Q: What does HSE06 give for ordered In₀.₂Ga₀.₈P₀.₄As₀.₆ in Imm2, orthorhombic (-1% uniaxial strain along [010])?
A: The mean atomic volume is 22.6 Å³/atom.

Q: What does HSE06 give for ZnAl₂SnN₄ in Cm, monoclinic?
A: The mean atomic volume is 11.8 Å³/atom.

Q: What does AM05 give for CaNiCl₄ in I4/mcm, tetragonal?
A: The mean atomic volume is 21.9 Å³/atom.

Task: estimate the PBEsol result for Zr₂Cu₃Ga in Fmmm, orthorhombic.
Answer: mean atomic volume 15.3 Å³/atom

Q: What does r²SCAN give for antifluorite Mg₂C (-0.75% biaxial strain in the (001) plane)?
A: The mean atomic volume is 13.0 Å³/atom.

Q: What does r²SCAN give for Y₄LaSb₅ in I4/m, tetragonal?
A: The mean atomic volume is 31.0 Å³/atom.

Q: What does rev-vdW-DF2 give for LuHI₂ in P6₃/mmc, hexagonal (+1.6% uniaxial strain along [11-20])?
A: The mean atomic volume is 25.4 Å³/atom.

Q: What does revTPSS give for MoPt₁₂ in Im3̄, cubic?
A: The mean atomic volume is 15.5 Å³/atom.

Q: What does PBEsol give for ZnInGaO4 in Imma?
A: The mean atomic volume is 11.6 Å³/atom.

Q: What does PBEsol give for HgCoS₂ in P6₃/mmc, hexagonal?
A: The mean atomic volume is 17.7 Å³/atom.

Q: What does r2SCAN+D3(BJ) give for C₄Cl₃CoO₄Si in R3, rhombohedral?
A: The mean atomic volume is 18.8 Å³/atom.

Task: estimate the r²SCAN result for Au₂Ge in Fm3̄m, cubic.
Answer: mean atomic volume 19.3 Å³/atom

Q: What does r²SCAN give for AgCd₂InS₄ in Cm, monoclinic?
A: The mean atomic volume is 25.1 Å³/atom.

Q: What does r²SCAN give for WAu₃ in P6₃/mmc, hexagonal?
A: The mean atomic volume is 17.1 Å³/atom.

Q: What does r²SCAN give for CuCdHgGaTe4 in I-4?
A: The mean atomic volume is 31.2 Å³/atom.

Q: What does r²SCAN give for MgGeAs₂ in I4̄2d, tetragonal (at 2 GPa)?
A: The mean atomic volume is 23.9 Å³/atom.

Q: What does PBEsol give for NiTiO₃ in R32, rhombohedral (R32 order with 88% unlike pairs) (remark: not the ground state)?
A: The mean atomic volume is 9.8 Å³/atom.
Measurements on NiTiO3 (R-3) find a volume of 10.11 Å³/atom (diffraction).

Task: estimate the PBEsol result for Mn₂B in I4/mcm, tetragonal (at 2 GPa).
Answer: mean atomic volume 8.5 Å³/atom
In experiments on Mn2B (I4/mcm) at ambient pressure, the volume is 9.29 Å³/atom (diffraction).

Task: estimate the LDA result for Pb₂ZnSeTe₂ in I4/mmm, tetragonal.
Answer: mean atomic volume 28.3 Å³/atom

Task: estimate the SevenNet-0 (machine-learned potential) result for ZrRuSi in Pnma, orthorhombic (-1.2% uniaxial strain along [001]).
Answer: mean atomic volume 16.4 Å³/atom
When unstrained ZrRuSi (P-62m) is measured, the volume is 15.78 Å³/atom (diffraction).

Q: What does PBEsol give for InYPd₅AsP in P4mm, tetragonal?
A: The mean atomic volume is 16.4 Å³/atom.

Task: estimate the PET-OMat-S (machine-learned potential) result for Ca2Pd4As3Sb in P-4m2.
Answer: mean atomic volume 20.3 Å³/atom

Q: What does r²SCAN give for Mn₄HgS₄Te in Cm, monoclinic?
A: The mean atomic volume is 24.6 Å³/atom.

Q: What does PET-OMAD-S+D3(BJ) (machine-learned potential) give for MgZn₅S₆ in C222, orthorhombic?
A: The mean atomic volume is 19.2 Å³/atom.

Task: estimate the PBEsol result for BaVAs₂O₈ in C2/m, monoclinic (at 10 GPa).
Answer: mean atomic volume 12.3 Å³/atom
Experimentally, BaVAs2O8 (P21/c) at ambient pressure has a volume of 13.99 Å³/atom (diffraction).

Task: estimate the HSE06 result for La₂AgAuO₄ in P1̄, triclinic (+2% uniaxial strain along [010]).
Answer: mean atomic volume 18.5 Å³/atom

Task: estimate the r²SCAN result for Cu₂HgGeSeTe₃ in Cm, monoclinic (+2.4% biaxial strain in the (001) plane).
Answer: mean atomic volume 27.7 Å³/atom

Q: What does HSE06 give for Cu₂ZnGeS₃Te in P1, triclinic?
A: The mean atomic volume is 20.8 Å³/atom.

Q: What does MACE-MPA-0+D3(BJ) (machine-learned potential) give for ordered Sr₀.₂₅Ca₀.₇₅TiO₃ in Amm2, orthorhombic?
A: The mean atomic volume is 11.4 Å³/atom.

Task: estimate the r²SCAN result for URu3B2 in P6/mmm.
Answer: mean atomic volume 12.9 Å³/atom
Measurements on it find a volume of 12.81 Å³/atom (diffraction).

Q: What does PBEsol give for MgLa₂NbO₆ in R3̄, rhombohedral?
A: The mean atomic volume is 12.5 Å³/atom.

Task: estimate the SevenNet-l3i5 (machine-learned potential) result for SrNiPdSi in R3m, rhombohedral.
Answer: mean atomic volume 20.1 Å³/atom